First-principles data

| compound | space group | system | method | remark | result | lab value |
|---|---|---|---|---|---|---|
| TaAlF<sub>5</sub> | #71 | - | PBE+D3(BJ) | - | DOS within ~0.2 eV of E<sub>F</sub> 0.987 states/eV per atom | - |
| Fe2Ge | P63/mmc | - | AM05 | - | DOS within ~0.2 eV of E<sub>F</sub> 0.981 states/eV per atom; spin polarization P close to the Fermi level -40.85 %; maximum local spin moment 2.253 μ_B | - |
| GaAlNAs | #156 | biaxially strained by -2% in the (0001) plane | DFT (PBEsol) | - | DOS within ~0.2 eV of E<sub>F</sub> 0.153 states/eV per atom; E<sub>strain</sub> 8.035 meV/atom; direction-averaged in-plane stress σ<sub>ip</sub> (positive for tension) -4.017 GPa | - |
| AgSb2AlSe5 | P3m1 | - | TPSS | - | DOS within ~0.2 eV of E<sub>F</sub> 0.176 states/eV per atom | - |
| MnAl | #221 | lattice fixed to that of MnPt | DFT-LDA | doubtful | DOS within ~0.2 eV of E<sub>F</sub> 1.255 states/eV per atom; Fermi velocity averaged over the Fermi surface 2.345 10⁵ m/s; spin polarization P close to the Fermi level -25.58 % | - |
| ordered Ta<sub>0.5</sub>Nb<sub>0.5</sub>Co<sub>3</sub> | #187 | biaxially strained by +1.2% in the (0001) plane | DFT (PBE) | - | DOS within ~0.2 eV of E<sub>F</sub> 0.983 states/eV per atom | - |
| Mn<sub>3</sub>Ge | #221 | - | BLYP | - | DOS within ~0.2 eV of E<sub>F</sub> 1.163 states/eV per atom; Fermi velocity averaged over the Fermi surface 1.850 10⁵ m/s; spin polarization P close to the Fermi level 48.05 %; maximum local spin moment 1.808 μ_B | ordered moment = 0.87 μB (powder, for Mn, saturation magnetisation per Mn) |
| Pt<sub>3</sub>PdGe<sub>2</sub>Si<sub>2</sub> | #6 | +1.6% [001] uniaxial strain, lateral dimensions fixed | MS2 | - | DOS within ~0.2 eV of E<sub>F</sub> 0.259 states/eV per atom | - |
| RuIrGeSi | #99 | ε<sub>biax</sub> = +1% in the (001) plane, all other strains zero | DFT (PBE) | - | DOS within ~0.2 eV of E<sub>F</sub> 0.554 states/eV per atom; Fermi velocity averaged over the Fermi surface 4.312 10⁵ m/s; E<sub>strain</sub> 4.096 meV/atom; direction-averaged in-plane stress σ<sub>ip</sub> (positive for tension) 4.598 GPa | - |
| ordered WGe<sub>0.5</sub>Si<sub>1.5</sub> | #38 | biaxially strained by +1.5% in the (100) plane | DFT (PBEsol) | - | DOS within ~0.2 eV of E<sub>F</sub> 0.139 states/eV per atom; E<sub>strain</sub> 9.751 meV/atom; direction-averaged in-plane stress σ<sub>ip</sub> (positive for tension) 7.697 GPa | - |
| Nb | Fm-3m | - | DFT (PBEsol) | - | DOS within ~0.2 eV of E<sub>F</sub> 1.500 states/eV per atom; Fermi velocity averaged over the Fermi surface 5.015 10⁵ m/s | - |
| PtAgCuAl | Pmmm | - | DFT-LDA | - | DOS within ~0.2 eV of E<sub>F</sub> 0.358 states/eV per atom; Fermi velocity averaged over the Fermi surface 7.277 10⁵ m/s | - |
| PdNi<sub>3</sub>Sn<sub>2</sub>Si<sub>2</sub> | #6 | biaxially strained by -0.5% in the (001) plane | DFT (PBEsol) | - | DOS within ~0.2 eV of E<sub>F</sub> 0.439 states/eV per atom; E<sub>strain</sub> 0.406 meV/atom; direction-averaged in-plane stress σ<sub>ip</sub> (positive for tension) -0.779 GPa | - |
| PtPdGeSi | #31 | - | LAK | - | DOS within ~0.2 eV of E<sub>F</sub> 0.216 states/eV per atom | - |
| VCoNiSi<sub>6</sub> | #107 | biaxially strained by +2% in the (001) plane | DFT (PBE) | - | DOS within ~0.2 eV of E<sub>F</sub> 0.357 states/eV per atom; E<sub>strain</sub> 6.824 meV/atom; direction-averaged in-plane stress σ<sub>ip</sub> (positive for tension) 3.667 GPa | - |
| ZrRuSi | #189 | ε<sub>biax</sub> = -3% in the (0001) plane, all other strains zero | DFT (PBEsol) | - | DOS within ~0.2 eV of E<sub>F</sub> 0.438 states/eV per atom | - |
| zinc blende GaBi | - | - | DFT (PBE) | - | DOS within ~0.2 eV of E<sub>F</sub> 0.114 states/eV per atom | - |
| L10 NiFe | #123 | ε<sub>biax</sub> = +3% in the (110) plane, all other strains zero | DFT-LDA | - | DOS within ~0.2 eV of E<sub>F</sub> 0.739 states/eV per atom; Fermi velocity averaged over the Fermi surface 3.937 10⁵ m/s; spin polarization P close to the Fermi level -20.88 %; maximum local spin moment 2.401 μ_B; E<sub>strain</sub> 28.06 meV/atom; direction-averaged in-plane stress σ<sub>ip</sub> (positive for tension) 13.32 GPa | unstrained Fe0.5Ni0.5 (alloy, Fm-3m): ordered moment = 2.54 μB (single crystal, for Fe, 300 K, disordered, neutron scattering) |
| TiW | R-3m | - | LDA (VWN) | - | DOS within ~0.2 eV of E<sub>F</sub> 1.516 states/eV per atom; Fermi velocity averaged over the Fermi surface 3.796 10⁵ m/s | - |
| Sn2Si5Ge | P3m1 | +0.5% uniaxial strain along [11-20] | r2SCAN meta-GGA | - | DOS within ~0.2 eV of E<sub>F</sub> 0.038 states/eV per atom; E<sub>strain</sub> 0.211 meV/atom; uniaxial tensile stress (negative in compression) 0.616 GPa | - |
| Ag<sub>3</sub>CuCo<sub>2</sub>Sn<sub>2</sub> | #38 | +3% uniaxial deformation along [100] | DFT-LDA | - | DOS within ~0.2 eV of E<sub>F</sub> 0.855 states/eV per atom; spin polarization P close to the Fermi level -50.31 %; maximum local spin moment 1.057 μ_B | - |
| NaMoN<sub>3</sub> | #221 | - | DFT (PBE) | doubtful | DOS within ~0.2 eV of E<sub>F</sub> 0.633 states/eV per atom | - |
| Ni2MnGa | Fm-3m | -0.75% uniaxial strain along [111] | DFT (PBE) | - | DOS within ~0.2 eV of E<sub>F</sub> 0.675 states/eV per atom; Fermi velocity averaged over the Fermi surface 4.230 10⁵ m/s; spin polarization P close to the Fermi level -33.08 %; maximum local spin moment 3.204 μ_B | unstrained Ni2MnGa (L2_1, Fm-3m): ordered moment = 3.86 μB (for Mn) |
| rock salt ZrC | - | under an applied pressure of 20 GPa | AM05 | - | DOS within ~0.2 eV of E<sub>F</sub> 0.146 states/eV per atom; isotropically averaged Drude plasma energy 3.370 eV; (ρλ)_avg over directions 28.25 10⁻¹⁶ Ω m² | - |
| CuAlSe<sub>2</sub> | #38 | - | WC | - | DOS within ~0.2 eV of E<sub>F</sub> 0.198 states/eV per atom; Fermi velocity averaged over the Fermi surface 8.484 10⁵ m/s | - |
| Ti<sub>2</sub>PtPdSi<sub>4</sub> | #6 | -1% uniaxial deformation along [010] | rev-vdW-DF2 | - | DOS within ~0.2 eV of E<sub>F</sub> 0.419 states/eV per atom | - |
| HfSe<sub>2</sub> | #225 | - | PBE+D3(BJ) | - | DOS within ~0.2 eV of E<sub>F</sub> 0.289 states/eV per atom; Fermi velocity averaged over the Fermi surface 5.399 10⁵ m/s; relative energy vs. the P21/c polymorph 260.4 meV/atom | - |
| MoIr | #166 | - | DFT (PBEsol) | - | DOS within ~0.2 eV of E<sub>F</sub> 0.794 states/eV per atom; Fermi velocity averaged over the Fermi surface 6.414 10⁵ m/s; relative energy vs. the P-3m1 polymorph -229.0 meV/atom | - |
| ordered In<sub>0.5</sub>Ga<sub>0.5</sub>As<sub>0.5</sub>Sb<sub>0.5</sub> | #160 | ε<sub>biax</sub> = +2% in the (0001) plane, all other strains zero | r2SCAN meta-GGA | - | DOS within ~0.2 eV of E<sub>F</sub> 0.073 states/eV per atom | - |
| rock-salt TaC | Fm-3m | - | DFT (PBE) | - | DOS within ~0.2 eV of E<sub>F</sub> 0.322 states/eV per atom; Fermi velocity averaged over the Fermi surface 9.457 10⁵ m/s | - |
| TlGaPAs | P3m1 | -2% uniaxial strain along [0001] | DFT (PBEsol) | doubtful | DOS within ~0.2 eV of E<sub>F</sub> 0.043 states/eV per atom | - |
| Pd<sub>2</sub>Mg<sub>3</sub> | #164 | lattice fixed to that of Pd<sub>2</sub>In<sub>3</sub> | DFT (PBEsol) | - | DOS within ~0.2 eV of E<sub>F</sub> 0.389 states/eV per atom; isotropically averaged Drude plasma energy 6.342 eV; free-carrier plasma energy in the ab plane 6.245 eV; Drude ħω_p (c-axis component) 6.532 eV; (ρλ)_avg over directions 11.01 10⁻¹⁶ Ω m²; bulk resistivity × MFP, basal plane 11.52 10⁻¹⁶ Ω m² | - |